Simulation summary

Within DFT-PBEsol, Ti3HfCN3 (P4/mmm) is found to have a lowest optical phonon frequency at Γ (imaginary shown as negative) of 201.3 cm⁻¹.
Within DFT-HSE06, V2Sn (I4/mmm) is found to have a lowest optical phonon frequency at Γ (imaginary shown as negative) of 181.2 cm⁻¹.
GaAl3Sb3As (Pmm2) ((100) biaxial strain, ε = -1.5%) was studied in DFT-PBEsol, where its E_strained − E_unstrained equals 4.581 meV/atom and its mean in-plane normal stress in the tension-positive convention equals -1.801 GPa.
Within DFT-HSE06, CsCl-type RuAl (remark: without LO-TO splitting) is found to have a top zone-centre optical mode of 317 cm⁻¹.
Li2ZnPbO4 (I-42m) was studied in evGW@r2SCAN, where its computed minimum direct energy gap equals 3.092 eV.
ZnTiF6 (Fm-3m) was studied in DFT-PBEsol, where its lowest optical phonon frequency at Γ (imaginary shown as negative) equals -30.43 cm⁻¹.
Within DFT-HSE06, MgCd7SSe7 (P3m1) ((0001) biaxial strain, ε = -1%) (remark: without LO-TO splitting) is found to have a top zone-centre optical mode of 309 cm⁻¹.
NiSe6Br2 (P-1) was studied in DFT-HSE06, where its computed minimum direct energy gap equals 1.792 eV.
CsBi2F7 (Cmmm) (-0.75% uniaxial strain along [001]) was studied in SOGGA, where its E_strained − E_unstrained equals 0.620 meV/atom and its axial stress under uniaxial loading (tensile positive) equals -0.949 GPa.
Hg4MgSeTe4 (R3m) was studied in N12, where its volume equals 33.8 Å^3/atom.
Within DFT-PBEsol, MgPt2Zn (P4/mmm) (remark: without LO-TO splitting) is found to have a top zone-centre optical mode of 303 cm⁻¹.
CaGa2Se4 (P-42m) was studied in TM, where its computed minimum direct energy gap equals 1.421 eV.
Sn6SiO8 (F-43m) was studied in r2SCAN+rVV10 (remark: doubtful), where its harmonic mean of the directional hole effective masses equals 1.442 m_e.
Within MACE-MPA-0 (machine-learned potential), Ba2CuO3 (Immm) (under biaxial strain of +1.5% in the (001) plane, other dimensions fixed) is found to have an E_strained − E_unstrained of 4.059 meV/atom and a mean in-plane normal stress in the tension-positive convention of 2.383 GPa.
RbRhTe2 (R-3m) was studied in PET-OMat-S (machine-learned potential), where its lowest optical phonon frequency at Γ (imaginary shown as negative) equals 57.78 cm⁻¹, its lattice thermal conductivity (κ_xx + κ_yy + κ_zz)/3 at 300 K equals 2.374 W m⁻¹ K⁻¹, its lattice thermal conductivity perpendicular to the c axis at 300 K equals 3.066 W m⁻¹ K⁻¹, its c-axis lattice thermal conductivity at 300 K equals 0.990 W m⁻¹ K⁻¹ and its average lattice thermal conductivity of the isotopically pure crystal at 300 K equals 2.389 W m⁻¹ K⁻¹.
MoTa2VC2 (Pm) was studied in DFT-PBEsol, where its lowest optical phonon frequency at Γ (imaginary shown as negative) equals 135.1 cm⁻¹, its e-ph coupling constant equals 0.297 and its mean free path l_e of conduction electrons at 300 K equals 8.228 nm.
AgCu2AsTe4 (I-42m) ((001) biaxial strain, ε = -1.6%) was studied in DFT-HSE06 (remark: doubtful), where its computed E_g equals 0.22 eV.
IrCu3 (P63/mmc) was studied in DFT-PBEsol, where its DOS within ~0.2 eV of E_F equals 0.945 states/eV per atom.
Within DFT (LDA), Ga2At3 (I41/amd) ((110) biaxial strain, ε = +0.75%) is found to have a volume of 34.9 Å^3/atom.
Within TASK, Be2SnZn2Te5 (Imm2) is found to have an electron effective mass of 0.59 m_e.
Hf2VPd2 (I4/mmm) was studied in BLYP (remark: doubtful: it includes the strain energy of another functional's geometry), where its E_mix (ref. V3Pd2 and Hf3Pd2, both I4/mmm) equals -69.89 meV/atom.
Measurements on CdTe (F-43m) find a volume of 34.01 Å³/atom (diffraction). Within MACE-MPA-0 (machine-learned potential), CdTe (P63/mmc) is found to have a volume of 29.1 Å^3/atom.
Within r2SCAN+D4, TeBiBr (P3m1) is found to have a volume of 35.5 Å^3/atom.
Hf3SSe3Te2 (P3m1) was studied in r2SCAN+rVV10, where its E_f equals -1.40 eV/atom.